First-principles data

Cs4Zn3CrO8 (space group No. 81) by r2SCAN meta-GGA -> heat of formation -1.69 eV/atom
Zr2TiO6 (space group P21/c) by r2SCAN meta-GGA -> heat of formation -3.56 eV/atom
Ca2CoFe2N3 (space group No. 9) by r2SCAN meta-GGA -> heat of formation -0.58 eV/atom
LiSr2LaBe2(CO3)6 (space group No. 5) by r2SCAN meta-GGA -> heat of formation -2.24 eV/atom
V2AlAs3 (space group No. 156) by r2SCAN+rVV10 -> heat of formation -0.47 eV/atom
FeAl (iron monoaluminide) (space group No. 123) by r2SCAN meta-GGA -> heat of formation -0.25 eV/atom; vs expt.: FeAl (Pm-3m): formation enthalpy = -50 kJ/mol, or -0.26 eV/atom (thermochemical measurement)
Zr2WSe7 (space group No. 5) by r2SCAN+rVV10 -> heat of formation -1.04 eV/atom
ordered Cr2Se1.5S1.5 (space group No. 36) by r2SCAN+rVV10 -> heat of formation -0.92 eV/atom
FeCoAl3 (space group No. 10) by r2SCAN meta-GGA -> heat of formation -0.29 eV/atom
TiO2(CO2) (space group No. 2) by r2SCAN+rVV10 -> heat of formation -2.35 eV/atom
InTi2N3 (space group No. 164) by r2SCAN meta-GGA -> heat of formation -1.14 eV/atom
TaAs2 (tantalum diarsenide) (space group No. 12) by r2SCAN meta-GGA -> heat of formation -0.54 eV/atom